Computed values

At the rev-vdW-DF2 level, Ga(P)⁰ (site 7 of 7) in ordered Ga₀.₇₅Al₀.₂₅P₀.₈₇₅Sb₀.₁₂₅ in P1, no. 1 (32-atom cell, μi = μi(pure element)) (remark: doubtful: it includes the strain energy of another functional's geometry) shows an energy of formation of 2.27 eV.
Experiment gives TiTe2 (P-3m1) a band gap of 0 eV (metallic, no gap). At the HSEsol level, 1T-TiTe2 in P-3m1 shows a calculated band gap Eg of 0.00 eV.
According to PBEsol, CaRhSb₂ in R3m, no. 160 (remark: without LO-TO splitting) has a highest phonon wavenumber at q = 0 (without LO–TO splitting) of 205 cm⁻¹.
At the HSE06 level, V(Nb)⁰ (next to 9 Co, 3 Cu, 3 Nb and 1 Ti) in TiNb₃Co₇Cu in Cm, no. 8 (36-atom cell, μi = μi(pure element)) (remark: doubtful: it includes the strain energy of another functional's geometry) shows an energy of formation of 2.61 eV.
At the r2SCAN level, Mg substituting for Bi in CaBi2O4 in C2/m (1 in 8) shows a length of lattice vector a of 11.23 Å, a length of lattice vector b of 3.505 Å, a lattice parameter c of 6.452 Å, an average distance from the dopant site to its 3 nearest neighbors of 2.032 Å and a ΔV_atom/V_atom of -2.417 %.
According to mBEEF, the (0001) face of Sc₄IrNi₂ in R3̄m, no. 166 (14.4 Å slab) (remark: doubtful: it includes the strain energy of another functional's geometry) has a surface energy σ of 0.99 J m-2.
At the r2SCAN level, Mg(Ni)⁰ in Mg₃Ni₂Ga in Fd3̄m, no. 227 (24-atom cell, μi = μi(pure element)) shows an energy of formation of 1.15 eV.
At the PBEsol level, the (100) face of RbO₄Br in Pnma, no. 62 (9.4 Å slab) shows a surface energy σ of 0.16 J m-2.
At the r2SCAN level, Si substituting for Ge (site 2 of 7) in Sn5Ge7 in Cm (14.3% Si) shows a length of lattice vector a of 22.11 Å, a length of lattice vector b of 4.254 Å, a lattice parameter c of 7.004 Å, an average distance from the dopant site to its 4 nearest neighbors of 2.524 Å and a ΔV_atom/V_atom of -1.103 %.
According to r2SCAN+D3(BJ), Rh(Ga) in GaSb (gallium antimonide) (1 of 16 replaced) (remark: doubtful) has a total magnetization of the cell of 2 Bohr magnetons and a largest local magnetic moment (spin contribution) of 0.724 Bohr magnetons.
At the LDA level, V(Te)⁰ (site 4 of 6) in Sc₂BiSbTe₆ in Cm, no. 8 (30-atom cell, μi = μi(pure element)) (remark: doubtful: it includes the strain energy of another functional's geometry) shows an energy of formation of 2.57 eV.
At the MACE-MPA-0 (machine-learned potential) level, Ga(Si) in Cu₂SiO₃ in Cmc2₁, no. 36 (1 of 6 replaced) shows a substitution energy E_sub of 2.71 eV.
According to OFR2, Ti₄TaC₄ in I4/m, no. 87 has a DOS near EF (about ±0.4 eV) of 0.367 states/eV per atom.
At the r2SCAN+SOC level, Pb(Al) (14-fold site) in CaCu₄Al₈ in C2/m, no. 12 (1 of 16 replaced) shows a DOS near EF (about ±0.4 eV) of 0.234 states/eV per atom.
According to r2SCAN+SOC, Sr₃Li₂AuSn₃ in R32, no. 155 has a volume per atom of 27.7 Å^3/atom.
According to PBEsol, Ti5In4Ga in P4/mmm has a DOS near EF (about ±0.2 eV) of 0.822 states/eV per atom, a modulus of rigidity (Hill average) of 63.65 GPa, a Young's modulus E in the Hill approximation of 160.7 GPa, an elastic stiffness c11 of 199.9 GPa, an elastic stiffness c12 of 56.84 GPa and an elastic stiffness c13 of 84.12 GPa.
According to PBEsol, CaHfV₂O₈ in I4̄m2, no. 119 has a ΔEf of -2.93 eV atom⁻¹.
According to rev-vdW-DF2, an isolated sheet of ordered In₀.₅Ga₀.₅S in Cm, no. 8 (2-layer) (remark: doubtful) has an electron affinity (EA) of 4.03 eV.
At the r2SCAN+rVV10 level, Hf(Nb)⁰ in Hf₅NbN₆ in R32, no. 155 (simulation box of 48 atoms) shows a DOS near EF (about ±0.4 eV) of 0.262 states/eV per atom.
According to r2SCAN, Ta₅Nb₂C₇ in R3̄m, no. 166 has a length of lattice vector a of 3.159 Å and a lattice parameter c of 54.18 Å.
At the PET-OMat-S (machine-learned potential) level, Zr₅TiNbBi in Amm2, no. 38 (remark: doubtful: it relaxed to a cell whose proportions differ from the given one's by over 8%) shows a volume per atom of 22.0 Å^3/atom.
According to r2SCAN, ScIrGa in P6̄2m, no. 189 has a DOS near EF (about ±0.2 eV) of 0.619 states/eV per atom.
According to r2SCAN, Ba(Mg)⁰ in BaMg₂InGa in I4mm, no. 107 (simulation box of 25 atoms) has a DOS near EF (about ±0.4 eV) of 0.486 states/eV per atom.
At the r2SCAN level, V(Ni)⁰ in LaNi₂Al₃ in P6/mmm, no. 191 (simulation box of 54 atoms) shows a DOS near EF (about ±0.4 eV) of 0.613 states/eV per atom.
According to HSE06, Nb3Ni5Sb5 in C2 has a calculated direct gap Eg,dir of 1.042 eV and a harmonic average of the effective mass of holes over crystal directions of 0.756 m₀.
At the r2SCAN+rVV10 level, LaFeSi₂ in Cmcm, no. 63 shows a calculated band gap Eg of 0.00 eV.
At the HSE06 level, Sc4TeSe3 in Pmmm shows a DOS near EF (about ±0.4 eV) of 0.509 states/eV per atom.
According to PET-MAD-S 1.6 (machine-learned potential), a neutral Au vacancy (site 3 of 5) in Au12Ag3Ga in P4/mmm (32-atom cell, from the pure elements) has an energy of formation of 0.66 eV.
At the r2SCAN level, the (112̄0) face of BaAuSn in P6₃/mmc, no. 194 (9.4 Å slab) shows a DOS near EF (about ±0.2 eV) of 1.038 states/eV per atom.
According to vdW-DF3-opt2, the (100) face of Ga₄AlN₃P₂ in C2, no. 5 (11.5 Å slab) has an electron affinity (EA) of 5.06 eV.
According to PBEsol, CsTiSe₂ in C2/c, no. 15 has a modulus of rigidity (Hill average) of 7.17 GPa, a Young's modulus E in the Hill approximation of 18.56 GPa, a frequency of the highest optical mode at Γ in the computed cell of 364.4 cm⁻¹, a largest local magnetic moment (spin contribution) of 0.792 Bohr magnetons, a Poisson's ratio (Hill) of 0.294 and a longitudinal sound velocity vl (polycrystalline) of 2.436 km/s.
At the PET-OMat-S (machine-learned potential) level, MnFe2Ni in P4mm shows a volume per atom of 10.8 Å^3/atom.